First-principles data

| crystal | space group | method | average volume per atom [Å³/atom] | experiment |
|---|---|---|---|---|
| cubic SmScIr4 | F-43m | MACE-MPA-0 (machine-learned potential) | 17.8 | - |
| trigonal YScAlN3 | P3m1 | GGA-PBE | 11.6 | - |
| rock-salt ScN | - | GGA-PBEsol | 11.2 | volume 10.94 Å³/atom (diffraction) |
| TaNbW2S8 | Pmm2 | r2SCAN+D3(BJ) | 18.7 | - |
| monoclinic ordered Hg0.75Mg0.125Zn0.125S0.75Se0.25 | Cm | PET-MAD-S 1.6 (machine-learned potential) | 25.7 | - |
| monoclinic ordered YSc0.5Ga0.5N2 | Cm | GGA-PBE | 13.0 | - |
| SnSi2O6 | C222 | GGA-PBEsol | 16.3 | - |
| monoclinic ordered Hf0.5Zr0.5Se2 | P2/c | rev-vdW-DF2 | 25.0 | - |
| hexagonal Mn3Pt | P63/mmc | r²SCAN | 11.6 | Mn3Pt (Pm-3m): volume 14.08 Å³/atom (diffraction) |
| HfTiS2Se2 | Pm | LDA | 20.5 | - |
| L12 Fe3Pt | Pm-3m | MEAM (force field) | 12.6 | volume 12.97 Å³/atom (diffraction) |
| monoclinic ordered Hg0.75Zn0.25Se0.5Te0.5 | Cm | PET-OMAD-S (machine-learned potential) | 29.9 | - |
| tetragonal Co2Sb | P4/nmm | GGA-PBEsol | 13.8 | - |
| In5Ga3P3Sb5 | Pm | SevenNet-l3i5 (machine-learned potential) | 30.1 | - |
| tetragonal ordered SrHf0.5Ti0.5O3 | I4/m | GGA-PBEsol | 12.6 | - |
| trigonal ordered K0.5Li0.5NbSe2 | P-3m1 | GGA-PBEsol | 19.8 | - |